First-principles data

tetragonal ordered Ga0.25Al0.75S (I-42m, tetragonal) (at a pressure of 2.5 GPa) was studied in rev-vdW-DF2, where its density of states within about 0.2 eV of the Fermi level equals 0.069 states/eV per atom.

Within GGA-PBEsol, rhombohedral SbBPAs (R3m, rhombohedral) (remark: without LO-TO splitting) is found to have a top optical phonon of 608 cm-1.

tetragonal ordered HgS0.8Se0.2 (I-4m2, tetragonal) was studied in PET-OMat-S (machine-learned potential), where its bulk modulus equals 47 GPa.

Within GGA-PBEsol, hexagonal Pt6PbSi2 (P-6, hexagonal) is found to have a volume of 15.7 Å³/atom.

Within r²SCAN, monoclinic In5N2P3 (Cm, monoclinic) (under biaxial strain of -2% in the (11-20) plane) is found to have a volume of 21.0 Å³/atom.

tetragonal Ga4NPAs2 (I-4, tetragonal) (under biaxial strain of +2% in the (001) plane) was studied in BLYP, where its volume equals 21.3 Å³/atom.

An isolated sheet of FeCl3 was studied in GGA-PBE (remark: not the ground state), where its largest spin moment on one atom equals 3.863 μB.

Within GGA-PBEsol, monoclinic AuCu3Ge4 (P2/m, monoclinic) (+1.5% uniaxial strain parallel to [100]) is found to have a density of states within about 0.2 eV of the Fermi level of 0.348 states/eV per atom, an energy relative to the unstrained cell of 1.533 meV/atom and a uniaxial stress, positive in tension of 2.218 GPa.

NaIn3 (Pm-3m) was studied in rSCAN (remark: doubtful), where its mean Fermi velocity equals 10.29 10⁵ m/s.

phenacite-type Ge3N4 (under biaxial strain of +1.5% in the (0001) plane) was studied in GGA-PBE, where its calculated smallest direct gap equals 1.660 eV.

trigonal Al3As2Sb (P3m1, trigonal) was studied in GGA-PBEsol, where its density equals 3.907 g/cm³, its mean distance to the nearest neighbour equals 2.493 Å, its lattice constant a equals 4.131 Å, its lattice constant c equals 10.14 Å and its mean distance from the Al site to its 4 nearest neighbours equals 2.533 Å.

Within PET-MAD-S 1.6 (machine-learned potential), fcc Zr is found to have a volume of 23.6 Å³/atom. Experimentally, Zr (Im-3m) has a volume of 23.72 Å³/atom (diffraction).

orthorhombic Ti3VSi2Ge2 (Pmmm, orthorhombic) (under biaxial strain of -0.8% in the (001) plane) was studied in GGA-PBE, where its energy relative to the unstrained cell equals 0.847 meV/atom and its mean in-plane stress, positive in tension equals -1.093 GPa.

Within LDA, tetragonal ordered Si0.25Ge0.75 (P-4m2, tetragonal) is found to have a volume of 21.2 Å³/atom.

Within SevenNet-l3i5 (machine-learned potential), zinc-blende BAs (under biaxial strain of +0.5% in the (001) plane) is found to have a volume of 14.1 Å³/atom. Experimentally, unstrained BAs (F-43m) has a volume of 13.63 Å³/atom (diffraction).

Within GGA-PBEsol, α-MgSO4 is found to have a lattice constant a of 5.172 Å, a lattice constant b of 7.910 Å, a lattice constant c of 6.480 Å, a density of 3.016 g/cm³, a mean distance to the nearest neighbour of 1.567 Å and a shortest distance from O to its first shell of neighbours of 1.460 Å. In the lab, it shows a = 5.175, b = 7.876, c = 6.495 Å (300 K, neutron powder diffraction, on the paper's own axes) and a density of 2.96 g/cm³ (orthorhombic).

Within LDA, hexagonal PtAu (P-6m2, hexagonal) is found to have a volume of 15.7 Å³/atom.

Within r²SCAN, tetragonal In2Ga2Al3P7 (I-4m2, tetragonal) is found to have a hole mass (harmonic mean over directions) of 0.285 m_e.

tetragonal Ba3TiO5 (I4/mcm, tetragonal) (under biaxial strain of -0.5% in the (110) plane) was studied in GGA-PBE (remark: doubtful), where its mean electron mass equals 1.50 m_e.

tetragonal Ru2PtNi (P4/mmm, tetragonal) (-2.4% uniaxial strain parallel to [100]) was studied in r2SCAN+rVV10, where its density of states within about 0.2 eV of the Fermi level equals 1.600 states/eV per atom and its mean Fermi velocity equals 3.121 10⁵ m/s.

orthorhombic GeZrO3 (Amm2, orthorhombic) was studied in MACE-MPA-0 (machine-learned potential), where its energy of formation equals -2.43 eV/atom.

Within vdW-DF2, rhombohedral ordered CdSe0.5Te0.5 (R3m, rhombohedral) is found to have a volume of 36.4 Å³/atom.

Li4PCl (R-3m) (-1% biaxial strain in the (0001) plane) was studied in r2SCAN0, where its calculated smallest direct gap equals 2.378 eV.

A sheet of AgCrP2Se6 was studied in GGA-PBEsol, where its lattice constant a equals 6.264 Å, its mean distance to the nearest neighbour equals 2.309 Å, its height between the outermost atoms equals 3.359 Å, its shortest distance from Cr to its first shell of neighbours equals 2.518 Å and its longest distance from Cr to its first shell of neighbours equals 2.518 Å.

monoclinic CdHg4ZnSe6 (Cm, monoclinic) was studied in GGA-PBEsol, where its density equals 7.313 g/cm³, its mean distance to the nearest neighbour equals 2.560 Å, its lattice constant a equals 7.394 Å, its lattice constant b equals 12.80 Å, its lattice constant c equals 7.399 Å and its β of the conventional cell equals 109.4 °.

Within GW (G₀W₀@PBE), tetragonal ordered Sn0.5Si0.5C (P-4m2, tetragonal) (under biaxial strain of -0.5% in the (100) plane) is found to have a calculated smallest direct gap of 2.653 eV.

Within mBJ, orthorhombic ordered In0.5Al0.5N (Pna2_1, orthorhombic) is found to have a calculated smallest direct gap of 2.647 eV. When In0.5Al0.5N (alloy, wurtzite, P63mc) is measured, the optical gap is 2.56 eV (film, sputtered on sapphire, degenerate n-type 10^20-10^21 cm-3, Burstein-Moss shifted).

Within AM05, tetragonal Sr2HfMnO6 (I4/m, tetragonal) (remark: doubtful: it includes the strain energy of another functional's geometry) is found to have an energy relative to the P4/mmm structure of -63.83 meV/atom.

monoclinic Ag2AuIn3Sn2 (Pm, monoclinic) was studied in GGA-PBE, where its energy of formation equals -0.04 eV/atom.

PdNi4 (R-3m) (no spin) was studied in GGA-PBEsol, where its density of states within about 0.2 eV of the Fermi level equals 2.785 states/eV per atom and its energy relative to the ferromagnetic start equals 69.67 meV per Ni atom.

Within HSE06@PBE, rutile SnO2 is found to have a calculated band gap of 2.34 eV. Measurements on it find a band gap of 3.62 eV (300 K).

Within GGA-PBE, rhombohedral LiNbS3 (R3c, rhombohedral) (under biaxial strain of -4.5% in the (0001) plane) is found to have a calculated smallest direct gap of 0.874 eV.